Calculated properties

Compound & Space group & Case & experimental value & Theory & Remark & Result \\
\hline
GaPO$_4$ & I$\bar{4}$, No. 82 & [110] axis strained uniaxially by +1% & unstrained GaPO4 (P3121): volume 12.60 Å³/atom (173 K, diffraction) & HSE & - & cell volume per atom 15.5 Å³ per atom \\
InGa$_2$B$_2$Sb$_5$ & R3m, No. 160 & at p = 1.5 GPa & - & r²SCAN & - & cell volume per atom 25.0 Å³ per atom \\
In3P2As & Imm2 & - & - & PET-OMAD-S (machine-learned potential) & without LO-TO splitting & ω$_{max}$(Γ) 324 cm-1 \\
TaNbRu$_4$Pt$_2$ & I4/mmm, No. 139 & - & - & HSE & - & average DOS within approximately ±0.2 eV of the Fermi level 0.476 states/eV per atom \\
Pb$_2$Sn$_2$SSe$_3$ & Pmm2, No. 25 & [010] axis strained uniaxially by +1.5% & - & r²SCAN & - & calculated E$_g$ 0.18 eV \\
paramontroseite VO$_2$ & - & (001) plane strained biaxially by +2%, remaining dimensions unchanged & - & MACE-MPA-0 (machine-learned potential) & doubtful: it relaxed to a cell whose proportions differ from the given one's by over 8% & lowest zone-center optical phonon frequency (negative if imaginary) 70.43 cm-1 \\
Na$_2$AlGaS$_4$ & I$\bar{4}$, No. 82 & - & - & PET-OMAD-S (machine-learned potential) & - & lowest zone-center optical phonon frequency (negative if imaginary) 87.27 cm-1 \\
Hf$_2$ZrTiN$_4$ & P3m1, No. 156 & - & - & PET-OMAD-S (machine-learned potential) & - & lowest zone-center optical phonon frequency (negative if imaginary) 94.59 cm-1 \\
Hf$_3$C$_2$F & P$\bar{3}$m1, No. 164 & - & - & SevenNet-0 (machine-learned potential) & - & lowest zone-center optical phonon frequency (negative if imaginary) 81.15 cm-1 \\
ZnGeN$_2$ & R$\bar{3}$m, No. 166 & - & ZnGeN2 (Pna21): highest zone-centre phonon 785.9 cm⁻¹ (single crystal, polarized micro-Raman) & DFT-LDA & without LO-TO splitting & ω$_{max}$(Γ) 644 cm-1 \\
MgLa$_2$Zn$_3$Al$_4$ & P$\bar{4}$m2, No. 115 & - & - & PET-MAD-S 1.6 (machine-learned potential) & - & lowest zone-center optical phonon frequency (negative if imaginary) 75.13 cm-1 \\
MgPt3 & Fmmm & - & MgPt3 (P4/mmm): volume 14.00 Å³/atom (diffraction) & r²SCAN & - & cell volume per atom 15.4 Å³ per atom \\
MgBi$_2$ZrO$_6$ & R$\bar{3}$, No. 148 & - & - & r²SCAN & - & cell volume per atom 13.7 Å³ per atom \\
LaInSe$_3$ & Pnma, No. 62 & using the LaLuSe$_3$ cell parameters & - & DD-RSH-CAM & - & calculated smallest valence-to-conduction band gap at the same k-point 1.825 eV \\
NiCu$_2$In & P4/mmm, No. 123 & - & - & TM & doubtful: it includes the strain energy of another functional's geometry & formation energy per atom -0.05 eV per atom \\
In$_5$AlSb$_5$As & P3m1, No. 156 & - & - & GGA-PBEsol & - & elastic tensor component C$_{44}$ 19.64 GPa; VRH Poisson's ratio 0.294; empirically predicted hardness H$_V$ 3.309 GPa; isotropic aggregate V$_P$ 3.710 km s⁻¹; v$_t$ (polycrystal) 2.004 km s⁻¹; Debye temperature from elastic constants 208.5 K \\
BeZnPb$_2$As$_4$ & I$\bar{4}$2m, No. 121 & - & - & DFT-LDA & - & average DOS within approximately ±0.2 eV of the Fermi level 0.080 states/eV per atom \\
CaPtMnSi$_2$ & I$\bar{4}$m2, No. 119 & - & - & optPBE-vdW & - & formation energy per atom -0.66 eV per atom \\
Sc$_2$ZnIn & Fm$\bar{3}$m, No. 225 & - & - & rVV10 & - & average DOS within approximately ±0.2 eV of the Fermi level 0.844 states/eV per atom; average v$_F$ 2.554 10⁵ m/s \\
MgZn$_2$Se$_3$ & P$\bar{4}$m2, No. 115 & - & - & PET-OMAD-S (machine-learned potential) & without LO-TO splitting & ω$_{max}$(Γ) 336 cm-1 \\
Ni$_8$Ga & I4/mmm, No. 139 & - & - & HSE & doubtful & formation energy per atom -0.18 eV per atom \\
Sr$_4$NiPtCu$_2$P$_4$ & Imm2, No. 44 & -1% equibiaxial strain in (001) & - & r2SCAN+SOC & - & cell volume per atom 20.5 Å³ per atom \\
Ba$_2$AuCu & R3m, No. 160 & [1$\bar{1}$00] axis strained uniaxially by -2.4% & - & HSEsol & - & cell volume per atom 37.0 Å³ per atom \\
ZrS$_3$ & P2$_1$/m, No. 11 & [010] axis strained uniaxially by -3% & - & r2SCAN+D3(BJ) & - & longest center-to-vertex distance in the Zr coordination polyhedron 2.728 Å; mean transverse normal strain 0.716 % \\